Calculated properties

At the PBE+D3(BJ) level, a neutral Mo vacancy (site 2 of 2) in NbWMo2S8 (P3m1) (36-atom cell) shows a mean density of states in a window of roughly ±0.4 eV centred on E_F of 0.428 states/eV per atom.

According to DFT (LDA), Sn3Ge8C (Pm) has a mean density of states in a window of roughly ±0.4 eV centred on E_F of 0.151 states/eV per atom.

At the GW (G0W0@PBE) level, InGaO3 (R3c) shows a computed E_g of 3.12 eV. Experimentally, InGaO3 (β-Ga2O3 type, C2/m) has a band gap of 3.3 eV (approximate).

According to PBEsol+D3, ordered CdZnSi0.5Ge0.5S4 (C2/m) has a formation energy per atom of -0.71 eV per atom.

According to DFT (PBE), ordered Na2FeZn0.5Cd0.5As2 (I-42m) (remark: not the ground state; doubtful: it includes the strain energy of another functional's geometry) has a Na2FeZnAs2–Na2FeCdAs2 mixing energy (P-4m2 endmembers as reference) of 1.215 meV/atom.

At the SevenNet-0 (machine-learned potential) level, a neutral Sn vacancy (site 1 of 2) in Sn2Si3C5 (Cm) (30-atom cell, from the pure elements) shows a formation energy E_f of 5.29 eV.

At the r2SCAN+D4 level, ordered RbAl0.5Ga0.5O2 (I-4m2) (remark: doubtful: it includes the strain energy of another functional's geometry) shows a RbAlO2–RbGaO2 mixing energy (Fd-3m endmembers as reference) of -1.938 meV/atom.

According to PBE+D3(BJ), the (010) surface plane of ordered Ge0.5Si0.5O2 (P2_1/c) (6.5 Å thin film) has an ionization potential of 8.59 eV.

According to DFT (PBEsol), ordered BeTe0.5Se0.5 (P-4m2) has a volumetric mass density of 4.806 g/cm³, a ⟨d_NN⟩ of 2.296 Å, a mean bond length at the Te site for 4-fold coordination of 2.394 Å and a mean bond length at the Se site for 4-fold coordination of 2.264 Å.

At the DFT (PBEsol) level, the (010) surface plane of marcasite-type CuSe2 (15.6 Å thin film) shows a work function Φ of 5.11 eV.

According to DFT (PBEsol), the (100) surface plane of ordered PtGe0.5Si0.5 (Pmn2_1) (7.3 Å thin film) has a work function Φ of 4.85 eV.

According to RPBE, a neutral missing Hf atom in a sheet of Hf2S6Sn (27 atoms/cell) (remark: doubtful) has an ionization potential of 6.36 eV.

According to revPBE+D3(BJ), beta-AlH3 has a volume of 11.2 A^3/atom. Measurements on AlH3 (Pnnm) find a volume of 9.52 Å³/atom (293 K, diffraction).

At the MACE-MPA-0 (machine-learned potential) level, a neutral missing Te atom in rock salt BaTe (Fm-3m) (32-atom simulation cell, Te-rich chemical potentials) shows a formation energy E_f of 3.50 eV.

At the DFT (PBE) level, the (110) surface plane of HgTe (F-43m) (11.8 Å thin film) shows an ionization potential of 4.92 eV. Experimentally, HgTe (F-43m) has an ionisation energy of 5.5 eV (photoelectric threshold).

According to r2SCAN+D3(BJ)-ATM, InGaTe2 (P63mc) has a hole eff. mass (directional harmonic avg.) of 0.203 mₑ.